Ag6TeSe5 [P3m1] (uniaxially strained by -0.75% along [0001]) was studied in GGA-PBEsol, where its cell volume per atom equals 24.8 Å³ per atom.
WRuCuAl [Pmmm] (at 2.5 GPa) was studied in MACE-MPA-0 (machine-learned potential), where its cell volume per atom equals 14.1 Å³ per atom.
Within GGA-PBEsol, Rb2N2O3S3 [Pm] is found to have a cell volume per atom of 21.8 Å³ per atom.
In experiments on Zn3P2 (P42/nmc), the volume is 18.59 Å³/atom (diffraction). Within SevenNet-l3i5 (machine-learned potential), tetragonal Zn3P2 is found to have a cell volume per atom of 18.9 Å³ per atom.
Within PBE+D3(BJ), TiSSe [P-3m1] is found to have a cell volume per atom of 19.2 Å³ per atom.
HfSnO4 [Pmma] (under biaxial strain of -3% in the (100) plane) was studied in r2SCAN+D3(BJ)-ATM, where its cell volume per atom equals 19.5 Å³ per atom.
Within PBE+D3, InGaSSe [P-6m2] (-3% uniaxial strain along [1-100]) is found to have a cell volume per atom of 25.4 Å³ per atom.
Within GGA-PBE, AgAlSSe [R3m] (under biaxial strain of -3% in the (0001) plane) is found to have a cell volume per atom of 23.4 Å³ per atom.
LiBiGe2O6 [P4/mmm] (at 6 GPa) was studied in r²SCAN, where its cell volume per atom equals 10.2 Å³ per atom.
ordered Mg0.5Zn0.5Ga2O4 [F-43m] was studied in GGA-PBEsol, where its cell volume per atom equals 10.4 Å³ per atom.
Ba2ZrTiO6 [Amm2] (+0.5% uniaxial strain along [100]) was studied in GGA-PBE, where its cell volume per atom equals 14.5 Å³ per atom.
Within GGA-PBEsol, TaMo2N3 [P-3m1] is found to have a cell volume per atom of 10.1 Å³ per atom.
In the lab, LaFeO3 (Pnma) at ambient pressure shows a volume of 12.14 Å³/atom (275 K, diffraction). rhombohedral LaFeO3 (at 2 GPa) was studied in SevenNet-0 (machine-learned potential), where its cell volume per atom equals 12.3 Å³ per atom.
Sc2V2PdCu [P4/mmm] was studied in GGA-PBEsol, where its cell volume per atom equals 15.9 Å³ per atom.
Within GGA-PBEsol, In2NAs [R3m] (uniaxially strained by +1% along [0001]) is found to have a cell volume per atom of 21.3 Å³ per atom.
Within GGA-PBEsol, ordered Cd0.5Zn0.5S [Pm] (under biaxial strain of +1.5% in the (001) plane) is found to have a cell volume per atom of 22.3 Å³ per atom.
KScHf2O6 [Amm2] was studied in MACE-MPA-0+D3(BJ) (machine-learned potential), where its cell volume per atom equals 13.8 Å³ per atom.
When TaN (P-6m2) is measured, the volume is 10.78 Å³/atom (diffraction). WC-type TaN was studied in GGA-PBE, where its cell volume per atom equals 11.0 Å³ per atom.
Within GGA-PBE, Nb3MoCo8 [P-4m2] (at 3 GPa) is found to have a cell volume per atom of 12.4 Å³ per atom.
CoPtNi2 [C2/m] was studied in GGA-PBE, where its cell volume per atom equals 12.3 Å³ per atom.
Within CHGNet 0.3.0 (machine-learned potential), Ta2TiC3 [P-3m1] (uniaxially strained by -2.4% along [0001]) is found to have a cell volume per atom of 10.9 Å³ per atom.
Within GGA-PBEsol, ordered Si0.5Ge0.5 [Imm2] is found to have a cell volume per atom of 21.5 Å³ per atom.
TaVW2 [Pmmm] was studied in WC, where its cell volume per atom equals 15.6 Å³ per atom.
In the lab, V2O3 (R-3c) shows a volume of 9.86 Å³/atom (diffraction). corundum V2O3 [R-3c] was studied in GGA-PBEsol (remark: not the ground state), where its cell volume per atom equals 9.4 Å³ per atom.
L12 AuAg3 [Pm-3m] was studied in PET-OMat-S (machine-learned potential), where its cell volume per atom equals 17.8 Å³ per atom.
Co3NiSi8 [R-3m] (uniaxially strained by -1% along [11-20]) was studied in GFN1-xTB (tight binding), where its cell volume per atom equals 13.9 Å³ per atom.
MoRuN2 [C2/c] was studied in MACE-MPA-0 (machine-learned potential) (remark: doubtful: the cells may differ in a second way, such as a distortion that only some of them made, so their differences needn't come from the stated change), where its cell volume per atom equals 9.7 Å³ per atom.
Within PET-OMat-S (machine-learned potential), FeNiB2 [Pmc2_1] (uniaxially strained by -0.8% along [010]) is found to have a cell volume per atom of 7.9 Å³ per atom.
Experimentally, CoFe (Pm-3m) has a volume of 11.66 Å³/atom (diffraction). Within rSCAN, B2 CoFe [Pm-3m] is found to have a cell volume per atom of 11.4 Å³ per atom.
In experiments on HfSiO4 (I41/amd), the volume is 10.73 Å³/atom (diffraction). HfSiO4 [P-6m2] was studied in r²SCAN, where its cell volume per atom equals 22.8 Å³ per atom.
Mg3Zn4O7 [Cm] (ordering with Cm symmetry, 52% of pairs unlike) was studied in rigid-ion Morse (force field), where its cell volume per atom equals 11.9 Å³ per atom.
Ag3Cu3Sn2 [Amm2] (uniaxially strained by +1% along [010]) was studied in SevenNet-0 (machine-learned potential), where its cell volume per atom equals 17.0 Å³ per atom.